Simulation summary

GGA-PBEsol gives Hf1 Mg1 Si1 (space group P6$_3$/mmc) a formation energy of -0.20 eV atom⁻¹. GGA-PBE gives Al1 As2 Sc1 (space group R$\bar{3}$m) a volume of 19.7 Å3/atom. GGA-PBEsol predicts that Fe2 Pd1 Ru1 (space group P4/mmm) (uniaxial strain ∥ [100]: -2.4%) (remark: doubtful) has an electronic DOS in a window of about ±0.4 eV centered on the Fermi energy of 1.274 states/eV per atom, a highest spin magnetic moment among all atomic sites of 2.814 μ_B, a total energy per atom referenced to zero strain of 2.068 meV per atom and an applied uniaxial stress (σ > 0 for tension) of -2.076 GPa. GGA-PBE gives Ir1 Ru3 (space group Pmm2) ((001) biaxial strain, ε$_∥$ = +4.5%, ε$_⊥$ = 0) a mean nearest-neighbor separation of 2.756 Å, a shortest Ir nearest-neighbour distance of 2.760 Å and a first-shell Ir bond distance (max.) of 2.851 Å. GW (G0W0 from PBE) gives Al1 As2 Ga2 Sb1 (space group Cm) a theoretical minimum vertical band gap of 1.073 eV. LDA predicts that IrNiSi2 (space group P4mm) has an electronic DOS in a window of about ±0.2 eV centered on the Fermi energy of 0.402 states/eV per atom and an average Fermi velocity of 4.363 10⁵ m/s. GGA-PBE predicts that BaCd2P2 (space group P-3m1) (-2.4% biaxial strain in the (0001) plane, other dimensions held) has a total energy per atom referenced to zero strain of 13.10 meV per atom and a mean in-plane stress σ$_∥$ (positive = tensile) of -3.500 GPa. SevenNet-0 (machine-learned potential) predicts that As2 Cd2 Sr1 (space group P$\bar{3}$m1) has a volume of 26.7 Å3/atom. LDA predicts that RbFeMo2O8 (space group P-3m1) (+1.5% uniaxial strain along [1-100]) has a net magnetic moment μ of 0.08 μ_B/atom. HSE06@PBE predicts that C3 Si1 (space group P$\bar{4}$m2) has a theoretical band-gap energy of 2.25 eV. r²SCAN predicts that BaSe (barium selenide) (space group Fm$\bar{3}$m) (fixed BaS cell) has a mean nearest-neighbor separation of 3.211 Å and an average distance from the Se site to its 6 nearest neighbors of 3.211 Å. MEAM (force field) gives wurtzite AlN (space group P63mc) (+2% uniaxial strain along [11-20]) (remark: without LO-TO splitting) a highest Γ-point phonon frequency of 810 cm⁻¹. In experiments on AlN (F-43m), the highest zone-centre phonon is 646 cm⁻¹ (film, infrared spectroscopic ellipsometry). GGA-PBEsol gives Se (selenium) (space group Pmma) (+1.2% (100) biaxial strain) (remark: doubtful) an average Fermi velocity of 11.73 10⁵ m/s. PBE0@PBE gives H2 I1 Na2 Sb1 (space group Pm) a theoretical minimum vertical band gap of 2.246 eV. PBE+D3(BJ) gives Mo1 Se4 W1 (space group P$\bar{3}$m1) a formation energy of -0.62 eV atom⁻¹. r²SCAN gives Al2 Pt1 Rh1 (space group P4/mmm) (fixed RhNiAl$_2$ cell) an electronic DOS in a window of about ±0.2 eV centered on the Fermi energy of 0.490 states/eV per atom and an average Fermi velocity of 5.150 10⁵ m/s. r²SCAN predicts that tetragonal WSi2 (space group I4/mmm) has a min. optical phonon freq. at Γ (imag. as negative) of 268.3 cm⁻¹. MACE-MPA-0 (machine-learned potential) gives Bi2 Fe1 O6 Sc1 (space group R3) (uniaxial strain ∥ [0001]: +2.4%) a total energy per atom referenced to zero strain of 3.324 meV per atom and an applied uniaxial stress (σ > 0 for tension) of 3.185 GPa. GGA-PBEsol predicts that Hf4WC5 (space group R-3m) has a formation energy of -0.83 eV atom⁻¹. PET-OMAD-S (machine-learned potential) predicts that Cd1 Hg1 S1 Se1 (space group R3m) has a volume of 26.7 Å3/atom. GGA-PBEsol gives Ga6 N5 P1 (space group P3m1) (+2% (0001) biaxial strain) an electronic DOS in a window of about ±0.4 eV centered on the Fermi energy of 0.041 states/eV per atom, a total energy per atom referenced to zero strain of 10.10 meV per atom and a mean in-plane stress σ$_∥$ (positive = tensile) of 6.263 GPa. PW91 predicts that C1 Hg2 Na2 Se1 (space group P$\bar{6}$m2) (remark: doubtful: it relaxed to a cell whose proportions differ from the given one's by over 8%) has a volume of 24.2 Å3/atom. MACE-MPA-0 (machine-learned potential) gives Au4 Zn1 (space group R$\bar{3}$m) (-2.4% (0001) biaxial strain) a volume of 17.2 Å3/atom. GGA-PBE gives Ca2MnZn2Ga9 (space group C222) a formation energy of -0.18 eV atom⁻¹.